With GGA-PBE, we obtain for lead(II) selenide [No. 199] a formation energy of -0.33 eV/atom. Experimentally, PbSe (clausthalite, Fm-3m) has a formation enthalpy of -24.6 kcal/mol.
Calculations on TaBi [No. 129] with GGA-PBE yield a formation energy of 0.12 eV/atom.
With vdW-DF3-opt2, we obtain for bismuth zinc titanate [No. 8] a formation energy of -1.96 eV/atom.
Calculations on magnesium chromite [No. 63] with r2SCAN+U yield a formation energy of -2.52 eV/atom. As measured, MgCr2O4 (Fd-3m) has a formation enthalpy of -1784 kJ/mol (298.15 K, assessed experimental thermochemistry).